Calculated properties

CsBrF₆ (space group R-3m) was studied in HSE06, where its cell volume per atom equals 20 Å^3/atom. As measured, CsBrF6 (R-3) has a volume of 17.48 Å³/atom (diffraction).
Within LDA, InZrSi₂ (space group P4/mmm) is found to have a heat of formation of -0.2 eV atom⁻¹.